First-principles data

(010) SiO2 surface in Cc, #9, 13.1 Å thin film; PBEsol; avg. NN distance r_NN 1.590 Å; film thickness measured between the outermost atomic centers 11.93 Å; minimum interatomic distance 1.537 Å
NbW3Se2S2Te4 in Pm, #6; PBE+D3(BJ) (remark: doubtful); DOS near E_F (about ±0.4 eV) 0.312 states/eV per atom
(001) B20 PtAl surface in P2_13, #198, 4.9 Å thin film; r2SCAN; surface formation energy 1.52 J/m2
ZrSnS2Se2 in Pm, #6, neutral vacant S site (next to 1 Sn and 2 Zr), calculated in a cell of 24 atoms; PBE+D3(BJ) (remark: doubtful); DOS near E_F (about ±0.4 eV) 0.188 states/eV per atom
(11-20) CdMnTe2 surface in P-3m1, #164, 8.1 Å thin film; LDA; maximum site-projected spin moment 4.172 μB
YScNb2Se12, sheet; PBEsol; DOS near E_F (about ±0.4 eV) 0.290 states/eV per atom; enthalpy of mixing from the two-dimensional end members YNbSe6 and ScNbSe6 of the same structure type 1.612 meV/atom
ordered Ga0.5Al0.5N in R3m, #160; PET-OMat-S (machine-learned potential); enthalpy of formation -0.97 eV/atom
(110) Ge2N2O surface in Cmc2_1, #36, 14.8 Å thin film; PBEsol; electron affinity χ 4.59 eV
ordered Al0.625Ga0.375Te0.5Se0.5, sheet; PBEsol (remark: doubtful: the cell and its end members may not have kept one structure); enthalpy of mixing from the two-dimensional end members Ga2TeSe and Al2TeSe of the same structure type -17.14 meV/atom
Lu2IrAgBi2 in R3m, #160, Zn-on-Ag substitution, site fraction 1/4; PBEsol; DOS near E_F (about ±0.4 eV) 0.221 states/eV per atom
Cs2BrCl in Fm-3m; r2SCAN; bulk modulus 17 GPa
4H-SnS2 in P63mc, sheet, 3 layers; PBEsol; calculated bandgap 1.25 eV [experiment: bulk SnS2 (4-layer polytype, P63mc): band gap = 2.22 eV (optical absorption)]